Computed values

Task: estimate the r²SCAN result for Li3AsO4 in Pmn2_1.
Answer: ν of the strongest IR band 416 1/cm, highest infrared intensity among the vibrational modes 624 km/mol, sum of infrared (IR) band intensities 3650 km/mol and highest infrared-active longitudinal optical mode frequency 899 1/cm

Q: What does r²SCAN give for zinc-blende CdSe (remark: signs depend on the cell's orientation)?
A: The SHG coefficient d14 is 34.9 pm/V.

Q: What does r²SCAN give for PdSe2O6 in P2_1/c (evaluated at temperature T = 600 K)?
A: The lattice thermal conductivity along the a axis is 8.2 W/(m·K), the lattice thermal conductivity along the b axis is 3.8 W/(m·K) and the phonon thermal conductivity parallel to c is 5.8 W/(m·K).

Task: estimate the r2SCAN+rVV10 result for MnSnSe4 in P2/m (at 600 K).
Answer: v_median of heat carriers along the axis of largest κ 2.0 km/s and median lifetime of heat-carrying phonons along the direction of highest thermal conductivity 9.3 ps

Q: What does r²SCAN give for Ti5Sn3 in P63/mcm (at 300 K) (remark: metallic, and in good metals electrons carry most of the heat; the lattice part leaves out scattering by electrons, so may be too high)?
A: The lattice thermal conductivity along the a axis is 4.5 W/(m·K), the lattice thermal conductivity along the b axis is 4.5 W/(m·K) and the phonon thermal conductivity parallel to c is 8.7 W/(m·K).

As measured, Mg2CaSb2 (P-3m1) has a thermal conductivity of 4.55 W/(m K) (polycrystal, 295 K, laser flash).
Task: estimate the r2SCAN+rVV10 result for Mg2CaSb2 in P-3m1 (evaluated at temperature T = 300 K).
Answer: κ_L 5.8 W/(m·K), isotopically pure κ_ph 5.9 W/(m·K), κ_L at 100 nm grain size 3.5 W/(m·K), lattice thermal diffusivity 4.2 mm²/s, constant-volume heat capacity 1.39 MJ/(m³ K) and heat-capacity-weighted relative anharmonic linewidth (% of phonon frequency) 1.3

Task: estimate the r2SCAN+rVV10 and r2SCAN result for CdMg4Se5 in P3m1.
Answer: highest longitudinal piezoelectric constant e 0.45 C/m², maximum longitudinal piezoelectric strain constant 10.5 pC/N, maximum shear piezoelectric charge constant 14.5 pC/N, hydrostatic charge coefficient d_h (absolute value) 0.5 pC/N, maximum longitudinal g coefficient 144 mV m/N and largest squared thickness coupling factor 3.8 %

Q: What does r2SCAN+U give for SrCrSnP3O12 in R-3 (remark: has imaginary modes)?
A: The most imaginary phonon frequency is -33 1/cm, the phonon cutoff frequency is 1241 1/cm and the highest Γ-point LO phonon wavenumber is 1241 1/cm.

Task: estimate the r²SCAN result for KGaSe2O6 in Pnma.
Answer: rms displacement u_rms of Se along [100] at T = 298 K 0.081 angstrom, r.m.s. amplitude of vibration of selenium parallel to the b axis at 298 K 0.079 angstrom, r.m.s. amplitude of thermal vibration of Se along the c-axis at T = 298 K 0.088 angstrom, rms displacement u_rms of O along [100] at T = 298 K 0.103 angstrom, r.m.s. amplitude of vibration of oxygen parallel to the b axis at 298 K 0.106 angstrom and r.m.s. amplitude of thermal vibration of O along the c-axis at T = 298 K 0.114 angstrom

Q: What does HSE give for electrons in K3ErV2O8 in P-3m1?
A: The absolute Seebeck coefficient S(T = 300 K) at doping level N = 1e+18 cm⁻³ is -613 μV/K, the absolute Seebeck coefficient S(T = 300 K) at doping level N = 1e+19 cm⁻³ is -415 μV/K, the absolute Seebeck coefficient S(T = 300 K) at doping level N = 1e+20 cm⁻³ is -225 μV/K and the absolute Seebeck coefficient S(T = 300 K) at doping level N = 1e+21 cm⁻³ is -79 μV/K.

Measurements on Si3N4 (P63/m) find an electronic permittivity of 4. Measurements on Si3N4 (amorphous) find a refractive index of 2.06 (at 436 nm).
Task: estimate the r²SCAN result for cubic Si3N4.
Answer: optical permittivity ε_opt 4.90, ionic contribution to the dielectric constant 7.11, index of refraction 2.21, birefringence Δn 0.000, reflectance in the transparent region below the gap 0.143 and electronic polarisability 7.80 Å³ per formula unit

Q: What does r²SCAN give for AlAgSiO4 in I-4?
A: The ν of the strongest IR band is 978 1/cm, the highest infrared intensity among the vibrational modes is 1593 km/mol, the sum of infrared (IR) band intensities is 4444 km/mol and the highest infrared-active longitudinal optical mode frequency is 1069 1/cm.

Task: estimate the r²SCAN result for Ti2CaSrGe2O10 in P2_1 (remark: without LO-TO splitting).
Answer: highest-frequency Γ mode without LO–TO splitting 884 1/cm

Task: estimate the r2SCAN + SOC result for hole-type charge carriers in ZnSeO4 in Cmcm.
Answer: absolute Seebeck coefficient S(T = 300 K) at doping level N = 1e+18 cm⁻³ 646 μV/K, absolute Seebeck coefficient S(T = 300 K) at doping level N = 1e+19 cm⁻³ 448 μV/K, absolute Seebeck coefficient S(T = 300 K) at doping level N = 1e+20 cm⁻³ 255 μV/K and absolute Seebeck coefficient S(T = 300 K) at doping level N = 1e+21 cm⁻³ 97 μV/K

Q: What does r²SCAN give for low clinoenstatite MgSiO3?
A: The Mg phonon band center is 327 1/cm, the Si phonon band center is 592 1/cm and the O phonon band center is 527 1/cm.

Q: What does r2SCAN+U give for Co2GeO4 in R-3m (evaluated at temperature T = 600 K)?
A: The 50% thermal conductivity accumulation frequency at 100 nm grain size is 109 1/cm and the 90% thermal conductivity accumulation frequency at 100 nm grain size is 227 1/cm.

Task: estimate the r2SCAN + SOC result for free carriers (electrons) in γ′-GaSe in R-3m.
Answer: max. power factor/τ (Seebeck magnitude ≥ 100 μV/K, T = 300 K) 8.1 ×10¹⁰ W/(m K² s) and max. power factor/τ (Seebeck magnitude ≥ 100 μV/K, T = 600 K) 36 ×10¹⁰ W/(m K² s)

Q: What does PBEsol + SOC give for SrAu2Al5 in Immm?
A: The room-temperature resistivity is 19.0 μΩ-cm.

Q: What does r²SCAN give for AlRuFeNb in F-43m?
A: The root-mean-square displacement of Nb along one axis at 298 K is 0.051 angstrom, the root-mean-square displacement of Fe along one axis at 298 K is 0.057 angstrom, the root-mean-square displacement of Ru along one axis at 298 K is 0.051 angstrom and the root-mean-square displacement of Al along one axis at 298 K is 0.063 angstrom.

Task: estimate the r2SCAN + SOC result for electrons in ZnGa4As4S in R3m.
Answer: absolute Seebeck coefficient S(T = 300 K) at doping level N = 1e+18 cm⁻³ -175 μV/K, absolute Seebeck coefficient S(T = 300 K) at doping level N = 1e+19 cm⁻³ -59 μV/K and absolute Seebeck coefficient S(T = 300 K) at doping level N = 1e+20 cm⁻³ -55 μV/K

Q: What does r²SCAN give for zinc-blende BeTe?
A: The fixed-lattice dE_VBM/dT at 300 K is 0.14 meV/K, the fixed-lattice zero-point renormalisation of the valence band edge is 42 meV and the valence band edge shift at 300 K (fixed lattice) is 69 meV.

Task: estimate the r2SCAN + SOC result for hole-type charge carriers in Sc4Te5S in C2/m (remark: The undoped crystal's own electrons and holes change the coefficient by 10 μV/K or more up to 10²¹ per cm³ at 300 K, up to 10²¹ at 600 K and up to 10²¹ at 900 K, and the second set's often at heavier doping and lower temperature too. Those values, of which some even have their sign reversed, hang on the overlap, and on giving electrons and holes the same relaxation time. r2SCAN can close a real gap).
Answer: maximum S²σ/τ at 300 K 0.64 ×10¹⁰ W/(m K² s), maximum S²σ/τ at 600 K 1.3 ×10¹⁰ W/(m K² s) and maximum S²σ/τ at 900 K 1.2 ×10¹⁰ W/(m K² s)

Q: What does r²SCAN give for BaReH9 in Cmcm?
A: The c_V(298 K) is 0.333 J g⁻¹ K⁻¹.

Q: What does r²SCAN give for Na2Ba2UO2S4 in P-1?
A: The ν of the strongest IR band is 680 1/cm, the highest infrared intensity among the vibrational modes is 1289 km/mol, the sum of infrared (IR) band intensities is 4582 km/mol and the highest infrared-active longitudinal optical mode frequency is 727 1/cm.

Q: What does r²SCAN give for CuY2B4O10 in P2_1/c?
A: The root-mean-square displacement of Y along one axis at 0 K is 0.034 angstrom, the root-mean-square displacement of Cu along one axis at 0 K is 0.039 angstrom, the root-mean-square displacement of B along one axis at 0 K is 0.049 angstrom and the root-mean-square displacement of O along one axis at 0 K is 0.050 angstrom.

Task: estimate the r2SCAN+U result for farringtonite-type MgCo2P2O8 (evaluated at temperature T = 600 K).
Answer: 50% thermal conductivity accumulation frequency at 100 nm grain size 75 1/cm and 90% thermal conductivity accumulation frequency at 100 nm grain size 223 1/cm

Q: What does r²SCAN give for TcRuLi4O6 in C2?
A: The average on-site harmonic force constant for lithium is 55 N/m, the average on-site harmonic force constant for ruthenium is 497 N/m, the average on-site harmonic force constant for technetium is 488 N/m and the average on-site harmonic force constant for oxygen is 204 N/m.

Q: What does r²SCAN give for InPtCe in P-62m?
A: The root-mean-square displacement of Ce along one axis at 0 K is 0.036 angstrom, the root-mean-square displacement of Pt along one axis at 0 K is 0.035 angstrom and the root-mean-square displacement of In along one axis at 0 K is 0.038 angstrom.

Q: What does r²SCAN give for CdC2O4 in P21/c?
A: The α_e is 8.45 and the averaged LO-phonon energy E_LO is 38 meV.

Task: estimate the HSE06 + SOC result for hole-type charge carriers in Be2MgS3 in Cc.
Answer: maximum S²σ/τ at 300 K 16 ×10¹⁰ W/(m K² s), maximum S²σ/τ at 600 K 43 ×10¹⁰ W/(m K² s) and maximum S²σ/τ at 900 K 64 ×10¹⁰ W/(m K² s)

Task: estimate the r2SCAN + SOC result for electrons in Mg2TaN3 in C2/m.
Answer: max. power factor/τ (Seebeck magnitude ≥ 100 μV/K, T = 300 K) 3.5 ×10¹⁰ W/(m K² s) and max. power factor/τ (Seebeck magnitude ≥ 100 μV/K, T = 600 K) 28 ×10¹⁰ W/(m K² s)

Q: What does r2SCAN + SOC give for PrTlTe2 in R-3m (remark: The undoped crystal's own electrons and holes change the coefficient by 10 μV/K or more up to 10¹⁸ per cm³ at 900 K, and the second set's often at heavier doping and lower temperature too. Those values hang on the gap, and on giving electrons and holes the same relaxation time. r2SCAN usually makes a gap too narrow. In the DFT code and without spin-orbit coupling, HSE06 gives these bands a gap of 0.95 eV)?
A: The Seebeck coefficient along a at zero doping and T = 600 K is 81 μV/K, the Seebeck coefficient along a at zero doping and T = 900 K is 28 μV/K, the c-axis Seebeck coefficient α_c (undoped, T = 600 K) is 548 μV/K and the c-axis Seebeck coefficient α_c (undoped, T = 900 K) is 398 μV/K.